Calculated properties

formula, symmetry, case, functional, remark, result, experiment
intermetallic Ru2CoNi, P-6m2, on the lattice of Ru2PtNi, PBEsol, -, nearest-neighbor distance averaged over all atoms 2.599 Å; mean distance between the cobalt site and the 12 closest atoms 2.634 Å, -
HfTi3CN3, Amm2, -, r2SCAN, -, DOS within ~0.2 eV of EF 0.339 states/eV per atom, -
Hf3SnO8 (hafnium tin oxide), Pm-3m, -, r2SCAN, -, directionally averaged hole effective mass (harmonic mean) 0.908 m0, -
Cd2HgZnS4, P3m1, P3m1 order with 30% unlike pairs, PBEsol, -, crystal density 5.467 g/cm³; nearest-neighbor distance averaged over all atoms 2.449 Å; a-axis lattice constant 4.041 Å; unit-cell edge length c 26.59 Å, -
intermetallic Mo3Os, Pm-3n, on the lattice of Nb3Os, PBE, -, DOS within ~0.2 eV of EF 1.228 states/eV per atom, -
MnPSe3, R-3, -, rev-vdW-DF2, not the ground state, mean atomic volume 23 Å³/atom, -
GaAl3S6 (gallium aluminum sulfide), R3, -, PBE, -, "lowest ω_opt(Γ) (< 0 if imaginary) 107.6 1/cm; ⟨ε∞⟩ 8.031; n_avg (long-wavelength limit, mean over directions) 2.834; signed birefringence (nε − nω) 0.040", -
Cs2Se3 (cesium selenide), Cmc2_1, on the lattice of Cs2Te3, HSE06@PBE, -, computed VBM–CBM gap 1.7 eV, -
rock-salt LiCl, -, -, LDA, doubtful, average electron effective mass 0.42 m0, -
VNbO4 (vanadium niobium oxide), Cmmm, +1% biaxial strain in the (100) plane, PBE, -, longest V–neighbour distance in the first coordination sphere 2.060 Å; εzz (z normal to the (100) plane) -0.344 %, -
Li2O (lithium oxide), Fm-3m, at 4 GPa, HSE06@PBE, -, computed VBM–CBM gap 6.8 eV, Li2O (Fm-3m) at ambient pressure: optical gap 6.6 eV (optical absorption)
PtIr2NiSi4 (platinum iridium nickel silicide), Pm, -, PBE, doubtful: it includes the strain energy of another functional's geometry, enthalpy of formation -0.7 eV per atom, -
Hf2CoPtSi4, Pm, +1.5% biaxial strain in the (001) plane, LDA, -, mean atomic volume 15 Å³/atom, -
Al3P2As, Imm2, -1.5% uniaxial strain along [001], PBEsol, -, static dielectric constant 11, -
Ba2PbTiO6 (barium lead titanium oxide), Fm-3m, -, HSE06, -, computed lowest direct band-gap energy E_dir 3.048 eV, -
Ni3Zn, Pm-3m, -, r2SCAN+rVV10, -, DOS within ~0.2 eV of EF 0.695 states/eV per atom; spin polarisation of the electronic states near the Fermi level -57.72 %; largest on-site spin moment 0.515 μ_B, -